Computed values

Crystal; Symmetry; Case; measured; Method; Remark; Result
cassiterite (tin dioxide); -; -2% (001) biaxial strain; SnO2 (P42/mnm): band gap = 3.6 eV (n-type); DFT-PBE; -; theoretical minimum vertical band gap 0.799 eV
MoPt2-type Ni2V; -; uniaxial strain ∥ [010]: -3%; -; MS2; -; "density of states within about 0.2 eV of the Fermi energy 0.833 states/eV per atom; mean magnitude of the group velocity on the Fermi surface 3.401 10⁵ m/s"
In4Se3S; -; sheet; -; DFT (LDA); doubtful; ionization potential (IP) 6.20 eV
CuSbS2; R3m; -; -; AM05; -; "density of states within about 0.2 eV of the Fermi energy 0.572 states/eV per atom; mean magnitude of the group velocity on the Fermi surface 4.545 10⁵ m/s"
half-Heusler TiPtGe; F-43m; -; a = 5.935 Å (powder, diffraction); DFT-PBE; -; "length of lattice vector a 5.988 Å; crystallographic density D_x 9.763 g/cm³; average nearest-neighbour interatomic distance 2.593 Å"
AsNbO4; No. 65; -; -; DFT (LDA); -; formation enthalpy -2.17 eV/atom
HfPbSe2Te2; -; ultrathin sheet, with the lattice vectors of HfSnTe2Se2; -; DFT-PBE; doubtful; density of states within about 0.2 eV of the Fermi energy 0.391 states/eV per atom
orthorhombic Ca3Mn2O7; No. 36; uniaxial strain ∥ [001]: -1.5%; unstrained Ca3Mn2O7 (Cmc21): volume = 11.10 Å³/atom (298 K, diffraction); DFT (r2SCAN); -; V/N 11.1 Å^3/atom
Pb3Th; No. 221; -; -; SevenNet-0 (machine-learned potential); -; frequency of the lowest Γ-point optical mode (negative values denote imaginary frequencies) 44.34 cm⁻¹
IrNi4Si10; Immm; -; -; DFT-PBE; -; density of states within about 0.4 eV of the Fermi energy 0.231 states/eV per atom
ILaS4Ti2; No. 123; -; -; SevenNet-l3i5 (machine-learned potential); -; elastic stiffness coefficient c44 10.46 GPa
S7SeVW3; No. 156; +1.2% (0001) biaxial strain; -; PBE+D3(BJ); -; magnetization M 0.06 μB per atom
ordered ZrSn0.5Ge0.5O4; No. 35; -; -; WC; -; V/N 12.0 Å^3/atom
magnesium orthosilicate; No. 55; -; Mg2SiO4 (Pnma): volume = 10.37 Å³/atom (295 K, diffraction); DFT-PBEsol; -; V/N 8.8 Å^3/atom
GaLaSe3; No. 161; -; -; PBE+D3(BJ); doubtful: it includes the strain energy of another functional's geometry; energy relative to the R-3c phase 44.12 meV per atom
CoGe2Ni; No. 26; -1% (100) biaxial strain; -; DFT-PBE; -; "length of lattice vector a 3.476 Å; b-axis lattice constant 5.884 Å; cell length c 5.246 Å; crystallographic density D_x 8.137 g/cm³; average nearest-neighbour interatomic distance 2.339 Å; shortest center-to-vertex distance in the Ni coordination polyhedron 2.344 Å"